Crystal & Symmetry & Case & Method & Remark & Result & experimental value \\
\hline
Ba$_2$ZnTeO$_6$ & Fm-3m, cubic & ε$_{biax}$ = +2% in the (001) plane, all other strains zero & GGA-PBEsol & - & CBM effective mass 0.17 m₀ & - \\
ordered Ba$_{0.5}$Ca$_{0.5}$HfO$_3$ & Pmm2, orthorhombic & - & DFT-LDA & - & calculated energy band gap 3.50 eV & - \\
PtPd3CuAl3 & P4mm & - & PET-OMat-S (machine-learned potential) & - & heat of formation -0.75 eV per atom & - \\
InGaO$_3$ & R-3c, rhombohedral & cell parameters taken from InAlO$_3$ & r²SCAN & - & calculated energy band gap 2.74 eV & unstrained InGaO3 (β-Ga2O3 type, C2/m): band gap 3.3 eV (approximate) \\
ordered Ta$_{0.5}$Nb$_{0.5}$N & P-6m2, hexagonal & - & GGA-PBEsol & - & lowest zone-centre optic mode frequency (negative when imaginary) 150.3 1/cm & - \\
Cu$_2$O & Pn-3m, cubic & -1.2% isotropic strain within the (111) plane & rigid-ion Morse (force field) & without LO-TO splitting & highest phonon wavenumber at q = 0 (without LO–TO splitting) 723 1/cm & unstrained Cu2O (Pn-3m): highest zone-centre phonon 79 meV (Γ4- (Γ15-) mode) \\
ordered TiS$_{0.5}$Se$_{0.75}$Te$_{0.75}$ & P3m1, trigonal & - & DFT-LDA & - & volume 22.1 Å³ per atom & - \\
Mn$_2$Fe$_3$Pt$_3$ & Pmm2, orthorhombic & - & r²SCAN & - & calculated energy band gap 0.00 eV & - \\
Mn$_4$AuZn$_3$ & P4/mmm, tetragonal & +0.5% uniaxial deformation along [100] & MACE-MPA-0 (machine-learned potential) & - & energy relative to the unstrained structure -0.006 meV atom⁻¹; uniaxial stress (tension positive) -0.026 GPa & - \\
SnTi$_2$O$_6$ & C2, monoclinic & - & B3LYP+D3(BJ)-ATM & - & calculated min. direct gap 5.613 eV & - \\
Mg3Al2SnO8 & Cm & - & r²SCAN & - & heat of formation -2.83 eV per atom & - \\
Hf$_3$Ni$_2$Si$_3$ & Cmcm, orthorhombic & +0.8% isotropic strain within the (010) plane & SevenNet-0 (machine-learned potential) & - & volume 15.4 Å³ per atom & unstrained Hf3Ni2Si3 (Cmcm): volume 15.35 Å³/atom (diffraction) \\